Hg11Br4Cl2 in C2/m by HSE => calculated electronic band gap 1.73 eV
sodium hexafluorophosphate in No. 148 by HSE => calculated electronic band gap 10.12 eV
CsYCd3Te5 in No. 160 by HSE => calculated electronic band gap 1.93 eV
CsScSe2 in No. 15 by HSE => calculated electronic band gap 2.90 eV
FrSrSb in No. 194 by HSE => calculated electronic band gap 0.94 eV
CoAlO2(OH)2 in No. 11 by HSE => calculated electronic band gap 4.09 eV
cotunnite (lead dichloride) in No. 62 by HSE => calculated electronic band gap 4.83 eV [experimental value: band gap 4.86 eV (orthorhombic, 5 K, from n=1 and n=2 excitons, assumed hydrogenic, exciton series)]
thallium(I) periodate in No. 88 by GW (G0W0 from HSE06) => calculated electronic band gap 4.71 eV
Li2CoAlO4 in No. 164 by r²SCAN => calculated electronic band gap 2.10 eV
La3In4Ge in No. 140 by GGA-PBE => calculated electronic band gap 0.00 eV
Zr2OSe3 in P-3m1 by HSE => calculated electronic band gap 0.86 eV
Rb2CaXeO6 in No. 225 by GGA-PBE => calculated electronic band gap 1.33 eV
LaCuGa in No. 62 by LDA => calculated electronic band gap 0.00 eV
CsCuO in Cmcm by an optimally tuned hybrid with spin-orbit coupling => calculated electronic band gap 3.08 eV
Lu3GaO6 in No. 146 by HSE => calculated electronic band gap 5.66 eV
SrIBr in Pnma by HSE06+D3 => calculated electronic band gap 4.48 eV [experimental value: optical gap 5.7 eV (78 K)]
AlSbI6 in No. 12 by HSE => calculated electronic band gap 2.68 eV
Sr2ZnN2 in No. 139 by HSE => calculated electronic band gap 1.69 eV
HBr3 in P21 by HSE => calculated electronic band gap 3.13 eV
Ba2CoH5 in No. 107, treated as non-magnetic by r²SCAN => calculated electronic band gap 0.16 eV
InAlF6 in Imma by r²SCAN => calculated electronic band gap 6.34 eV
ordered Hg0.75Zn0.25Te in No. 121 by HSE => calculated electronic band gap 0.47 eV
KAu2Zn2 in P-3m1 by r²SCAN => calculated electronic band gap 0.00 eV
Ca3AlSb3 in No. 64 by HSE => calculated electronic band gap 0.94 eV [experimental value: Ca3AlSb3 (Pnma): band gap 0.65 eV]
RbInSn2 in P212121 by HSE => calculated electronic band gap 0.61 eV
ordered GeAs0.5P1.5 in No. 62, start: r²SCAN by GW (G0W0 from r2SCAN) => calculated electronic band gap 1.89 eV
Ba5(Se3)(HF2)2F6 in No. 1 by HSE => calculated electronic band gap 2.28 eV
KTl4CuS3 in No. 8 by r2SCAN+rVV10 => calculated electronic band gap 0.76 eV
LiInCl2 in No. 140 by HSE => calculated electronic band gap 0.80 eV
Cs2CdI2Br2 in No. 40 by HSE => calculated electronic band gap 4.36 eV
BiAlO3 in Cm by vdW-DF3-opt2 => calculated electronic band gap 2.04 eV
LiCrS2 in No. 58 by r2SCAN+rVV10 => calculated electronic band gap 0.88 eV